Computed values

## CuInW2O8 (C2/c), (001)-plane biaxial strain: -1%
DFT (PBEsol) results
lattice constant a: 9.449 Å
unit-cell edge length b: 11.52 Å
lattice parameter c: 5.020 Å
ρ_calc: 8.197 g cm⁻³
mean NN distance: 1.899 Å
shortest Cu–X distance (X in the first shell): 2.049 Å
measured: CuInW2O8 (C2/c): a = 9.658, b = 11.65, c = 4.986 Å (X-ray diffraction, on the paper's own axes)

## NbMoRuCo (Pmmm), -1.2% biaxial strain in the (001) plane
DFT (PBE) results
lattice constant a: 3.673 Å
unit-cell edge length b: 3.874 Å
lattice parameter c: 4.025 Å
ρ_calc: 10.12 g cm⁻³
mean NN distance: 2.669 Å
shortest Co–X distance (X in the first shell): 2.669 Å

## Pd2SiGe (P21)
DFT (PBE) results
lattice constant a: 4.966 Å
unit-cell edge length b: 4.722 Å
lattice parameter c: 5.416 Å
ρ_calc: 8.250 g cm⁻³
mean NN distance: 2.501 Å
β (conventional cell): 96.41 degrees

## In3GaTeSe3 (Cm), +2% uniaxial strain parallel to [001]
PBE+D3(BJ) results
lattice constant a: 16.79 Å
unit-cell edge length b: 4.009 Å
lattice parameter c: 7.132 Å
ρ_calc: 5.454 g cm⁻³
mean NN distance: 2.631 Å
shortest Ga–X distance (X in the first shell): 2.536 Å

## Co3Ag2Cu (P3m1), +1.6% biaxial strain in the (0001) plane
DFT (PBE) results
lattice constant a: 2.715 Å
lattice parameter c: 25.89 Å
ρ_calc: 9.165 g cm⁻³
mean NN distance: 2.576 Å
shortest Ag–X distance (X in the first shell): 2.715 Å
distance from silver to the furthest atom in its first coordination sphere: 2.794 Å

## YSc2N3 (P-3m1)
DFT (PBEsol) results
lattice constant a: 3.256 Å
lattice parameter c: 7.974 Å
ρ_calc: 5.008 g cm⁻³
mean NN distance: 2.287 Å
shortest Sc–X distance (X in the first shell): 2.270 Å
distance from scandium to the furthest atom in its first coordination sphere: 2.273 Å

## MoWS2Te2 (P-6m2), (0001)-plane biaxial strain: -1.5%
PBE+D3(BJ) results
lattice constant a: 3.258 Å
lattice parameter c: 13.05 Å
ρ_calc: 8.292 g cm⁻³
mean NN distance: 2.558 Å
shortest Te–X distance (X in the first shell): 2.685 Å
distance from tellurium to the furthest atom in its first coordination sphere: 2.685 Å

## BaNi2Si2O8 (P-3m1)
PBE+U results
lattice constant a: 5.484 Å
lattice parameter c: 7.942 Å

## TaNbCo6 (P4/mmm)
DFT (PBEsol) results
lattice constant a: 3.585 Å
lattice parameter c: 7.170 Å
ρ_calc: 11.31 g cm⁻³
mean NN distance: 2.534 Å

## Ge2In2STe4 (Cm), pressurized to 8 GPa
r2SCAN meta-GGA results
lattice constant a: 12.56 Å
unit-cell edge length b: 5.677 Å
lattice parameter c: 8.738 Å
ρ_calc: 6.893 g cm⁻³
mean NN distance: 2.686 Å
shortest S–X distance (X in the first shell): 2.531 Å

## RhCo (R-3m), +2.4% biaxial strain in the (11-20) plane
DFT (PBE) results
lattice constant a: 2.687 Å
lattice parameter c: 13.04 Å
ρ_calc: 10.07 g cm⁻³
mean NN distance: 2.613 Å
shortest Rh–X distance (X in the first shell): 2.613 Å
distance from rhodium to the furthest atom in its first coordination sphere: 2.687 Å

## ScInN2 (P3m1)
DFT (PBE) results
lattice constant a: 3.565 Å
lattice parameter c: 5.558 Å
ρ_calc: 5.097 g cm⁻³
mean NN distance: 2.132 Å
shortest Sc–X distance (X in the first shell): 2.111 Å
distance from scandium to the furthest atom in its first coordination sphere: 2.128 Å